Calculated properties

When zircon (ZrSiO4) ([001] axis strained uniaxially by -0.75%) is calculated with rigid-ion Morse (force field), the mean atomic volume is 11 Å3/atom. As measured, unstrained ZrSiO4 (I41/amd) has a volume of 10.90 Å³/atom (diffraction).
When trigonal ZnSiN2 (P3m1) is calculated with LDA, the average electron effective mass is 0.25 m_e.
When tetragonal RuMnAl2 (P4/mmm) is calculated with GGA-PBEsol, the calculated density is 6.681 g/cm^3, the mean nearest-neighbor separation is 2.553 Å, the lattice parameter a is 2.965 Å, the unit-cell parameter c is 5.937 Å and the ⟨dNN⟩ (Mn site, 8-fold coordination) is 2.601 Å.
We ran GFN1-xTB (tight binding) on rhombohedral Co3PdSi4 (R3) and found that its mean atomic volume is 12 Å3/atom.
We ran HSE on 2H-WS2 and found that its calculated E_gap is 1.5 eV. In the lab, WS2 (P63/mmc) shows a band gap of 1.3 eV (2H, bulk).
When orthorhombic SrSnZr2O6 (Pmm2) is calculated with SevenNet-l3i5 (machine-learned potential), the bulk modulus B0 is 101 GPa.
We ran LDA on orthorhombic SnV4Ge5 (Imm2) (using the SnSi4Ge5 cell parameters) and found that its total magnetic moment per atom is 0.0 μ_B/atom.
When monoclinic Zn3S2Se (Cm) is calculated with r²SCAN, the formation energy from the elements is -0.9 eV atom⁻¹.
When orthorhombic ScNbO4 (Cmmm) ([100] axis strained uniaxially by -0.75%) is calculated with MACE-MPA-0 (machine-learned potential) (remark: without LO-TO splitting), the top zone-centre optical mode is 757 cm⁻¹.
We ran GGA-PBE on tetragonal AgScTe2 (P4/mmm) (at p = 1 GPa) and found that its lattice parameter a is 4.189 Å, its unit-cell parameter c is 5.898 Å, its calculated density is 6.546 g/cm^3 and its mean nearest-neighbor separation is 2.949 Å.
When trigonal Ga3Al5As8 (P3m1) (P3m1 chemical order, 38% hetero-pairs) is calculated with HSE06@PBE, the calculated E_gap is 1.7 eV.
We ran LDA on β-MoTe2 ((001) biaxial strain, ε = +1.5%) and found that its DOS within ~0.4 eV of EF is 0.390 states/eV per atom.
We ran GGA-PBEsol on monoclinic In3AlN4 (Pc) ((001) biaxial strain, ε = +2%) and found that its mean atomic volume is 14 Å3/atom.
We ran GGA-PBE on ZnCd3Te4 (P-43m) (-1.2% uniaxial strain along [110]) and found that its energy relative to the unstrained structure is 0.466 meV/atom and its uniaxial stress (+ tensile, − compressive) is -0.509 GPa.
When tetragonal CrMoO6 (P4/mmm) (at p = 2.5 GPa) is calculated with GGA-PBEsol (remark: doubtful), the DOS within ~0.2 eV of EF is 0.466 states/eV per atom.
When C15 CaAl2 (Fd-3m) is calculated with PET-MAD-S 1.6 (machine-learned potential), the E − E(P6/mmm) is -84.22 meV/atom.
When BaZrO3 (I4/mcm) (-1% uniaxial strain along [001]) is calculated with SevenNet-0 (machine-learned potential) (remark: doubtful), the mean atomic volume is 15 Å3/atom. When unstrained BaZrO3 (Pm-3m) is measured, the volume is 14.73 Å³/atom (diffraction).
When TlCdVF7 (Cmcm) is calculated with PBE+U, the mean atomic volume is 16 Å3/atom.
We ran HSE06@PBE on monoclinic LiAgP2S6 (C2) ((010) biaxial strain, ε = -0.5%) and found that its calculated E_gap is 2.3 eV.
We ran PW91 on a free-standing 2D crystal of ScFeCl6 and found that its largest single-site spin moment (m_max) is 3.883 μ_B.
When trigonal VSnTiSe6 (P3m1) is calculated with LDA, the total magnetic moment per atom is 0.1 μ_B/atom.
When HfZr2V2N5 (R-3m) (+4.5% biaxial strain in the (11-20) plane) is calculated with GGA-PBEsol, the mean atomic volume is 11 Å3/atom.
We ran SevenNet-l3i5+D3(BJ) (machine-learned potential) on cubic CaTiO3 (Pm-3m) and found that its mean atomic volume is 12 Å3/atom. Experiment gives CaTiO3 (Pnma) a volume of 11.18 Å³/atom (diffraction).
We ran GGA-PBEsol on tetragonal HfZr3Se8 (P4/mmm) (at p = 5 GPa) (remark: doubtful) and found that its DOS within ~0.4 eV of EF is 0.463 states/eV per atom.